Calculated properties

compound, space group, case, functional, remark, result, measured
LaCuNb2O7Cl, P4/mmm, -, r2SCAN, -, calculated band-gap energy 0.00 eV, -
CeIrAl4Ga2, P4/mmm, +2.25% shear strain between [110] and [001], HSE06, -, calculated band-gap energy 0.00 eV, -
2H-SrNiO3, -, -, PBEsol, doubtful: the cell is unstable against strain in DFT, second-order elastic constant C11 185.3 GPa; second-order elastic constant C12 63.56 GPa; second-order elastic constant C13 43.01 GPa; second-order elastic constant C33 265.6 GPa; second-order elastic constant C44 -18.73 GPa, -
TiNbGaC, Pm, -, r2SCAN, -, Ti-site bond length averaged over the 3 nearest neighbours 2.137 angstrom, -
PuCo3C, Pm-3m, -, PBEsol, -, bulk modulus B 220 GPa, -
Rb2KAg3Bi2, R-3m, -, MACE-MPA-0 (machine-learned potential), -, bulk modulus B 19 GPa, -
HfZr2In, P4/mmm, -, OFR2, -, calculated band-gap energy 0.00 eV, -
Ti6P3Se4S2, C2/m, -, BEEF-vdW, -, ΔEf -1.16 eV atom⁻¹, -
chalcopyrite AgAlS2, -, -, PBEsol, -, volume 20.7 Å^3/atom, volume 20.80 Å³/atom (diffraction)
CdHfN2, I41/amd, -, PBEsol, -, mh* (harmonic average over directions) 0.586 m_0; optical transition energy (median) 4.688 eV, -
Nb2Pt2Se5Te3, P3m1, on the lattice of Ti2Pt2Se5Te3, rev-vdW-DF2, "doubtful: the average over energy may be far from the value at the Fermi level itself, and can even change the other way", density of states N(E) averaged over approximately EF ± 0.4 eV 0.547 states/eV per atom, -
stannite Cu2CdSiTe4, I-42m, -, PBEsol+D3(BJ), doubtful, average electron effective mass 0.07 m_0, -
CuAl2-type FeSn2, -, +3% shear strain between [100] and [001], PBEsol, -, avg. NN distance rNN 2.687 angstrom; shortest bond length from Sn to its first coordination sphere 2.716 angstrom; longest Sn bond length in the first coordination shell 3.417 angstrom, -
La5AuS8, I-4, -, PBEsol, -, volume 22.6 Å^3/atom, -
Zn2InSb2, I4/mmm, -, PBEsol, -, volume 23.7 Å^3/atom, -
LiSb3O4Br2, Amm2, -, r2SCAN, -, average electron effective mass 0.57 m_0, -
MnAl, Pm-3m, -1.5% uniaxial strain along [111], LDA, -, calculated band-gap energy 0.00 eV, -
BaSrIrO4, I4mm, -, vdW-DF-C09, -, spin polarization near EF -3.05 %; maximum local spin moment 0.107 μB, -
Cr2NbWN4, P3m1, -0.8% biaxial strain in the (0001) plane, AM05, -, density of states N(E) averaged over approximately EF ± 0.2 eV 0.416 states/eV per atom, -
scheelite-type CaMoO4, I4_1/a, -, r2SCAN+rVV10, -, volume 12.7 Å^3/atom, "volume 12.99 Å³/atom (298 K, diffraction)"
FeN3O3Br, P6_3mc, at 3 GPa, rVV10, doubtful, average electron effective mass 4.49 m_0, -
CH3Cl, Cmc2_1, -, rVV10, -, ΔEf -0.34 eV atom⁻¹, -
MgPbP2, I-42d, +1.6% uniaxial strain along [001], GLLB-SC, -, average electron effective mass 0.12 m_0, -
Ga2Te5, I4/m, +2.25% shear strain between [001] and [100], rMGGAC, -, calculated direct band gap 2.062 eV, "Ga2Te5 (I4/m): smallest direct gap 1.36 eV (film, optical absorption corrected for scattering)"
Ga2TaNbO8, Cmmm, at 6 GPa, PET-OMat-S (machine-learned potential), -, bulk modulus B 215 GPa, -
SrLi4Ge3, P4/mmm, on the lattice of SrMg4Ge3, r2SCAN, -, density of states N(E) averaged over approximately EF ± 0.2 eV 0.481 states/eV per atom, -
MgHg2Zn3S6, Pmm2, at 2 GPa, LMBJ, -, calculated direct band gap 2.304 eV, -
Ti6Cd2P, P-62m, -, PET-OMat-S (machine-learned potential), without LO-TO splitting, highest phonon wavenumber at q = 0 (without LO–TO splitting) 409 cm-1, -
Rh5Al3, Cmmm, +2% biaxial strain in the (010) plane, r2SCAN, -, "density of states N(E) averaged over approximately EF ± 0.2 eV 0.565 states/eV per atom; total energy per atom referenced to zero strain 11.59 meV atom⁻¹; average in-plane normal stress (+ tensile, − compressive) 6.442 GPa", -
Al2SbAsS6Se2, P1, -, HSE06, -, ΔEf -0.48 eV atom⁻¹, -
VFeNi2, P4/mmm, -0.5% biaxial strain in the (001) plane, PBEsol, doubtful, strain along the (001) plane normal 0.455 %, -
MnTiMoCo, P4mm, -, RPA@PBEsol, doubtful: it includes the strain energy of another functional's geometry, ΔEf -0.09 eV atom⁻¹, -